Computed values

Within DFT (PBEsol), Rb2HfClBr5 [I4mm] (remark: doubtful: two programs disagree under PBEsol) is found to have a volume of 32.4 Å³ per atom.

Hf2ZrSiO8 [P-42m] was studied in DFT (r2SCAN), where its volume equals 10.4 Å³ per atom.

As measured, CsYbSe2 (P63/mmc) has a volume of 30.84 Å³/atom (153 K, diffraction). Within DFT (r2SCAN), CsYbSe2 [P63/mmc] is found to have a volume of 31.3 Å³ per atom.

Zr4NiGa [P4/mcc] was studied in DFT (r2SCAN), where its volume equals 19.4 Å³ per atom.

Ag5Au2 [I4/mmm] was studied in DFT (PBEsol), where its volume equals 16.7 Å³ per atom.

C2H2N2Se [Pnma] was studied in PET-OMat-S+D3(BJ) (machine-learned potential) (remark: doubtful: it relaxed to a cell whose proportions differ from the given one's by over 8%), where its volume equals 15.4 Å³ per atom.

Within DFT (PBEsol), LiS8 [Cm] (at 4.5 GPa) is found to have a volume of 18.0 Å³ per atom.

Within DFT (PBEsol), Ti5Cr [Cmmm] is found to have a volume of 15.6 Å³ per atom.